## Ti$_{3}$MoS$_{8}$ [P-6m2], +0.8% uniaxial strain along [11-20]
GFN1-xTB (tight binding) results
volume: 17 Å^3/atom

## Mg2STe [P3m1]
PBE+D3(BJ) results
volume: 27 Å^3/atom

## InSbTe3 [Immm], at 6 GPa
LDA results
volume: 27 Å^3/atom

## K4P3Br3 [Cm]
PBE results
volume: 42 Å^3/atom

## rutile hafnia
PBE results
volume: 13 Å^3/atom
experimental value: HfO2 (P21/c): volume 11.53 Å³/atom (diffraction)

## Hf$_{2}$ZrSnO$_{8}$ [R3m]
r2SCAN results
volume: 11 Å^3/atom

## ordered Ta$_{0.5}$Nb$_{0.5}$Te$_{4}$ [P422]
MACE-MPA-0 (machine-learned potential) results
volume: 30 Å^3/atom

## FeCoPtNi [Pmmm], +1.6% biaxial strain in the (010) plane
optB88-vdW results
volume: 13 Å^3/atom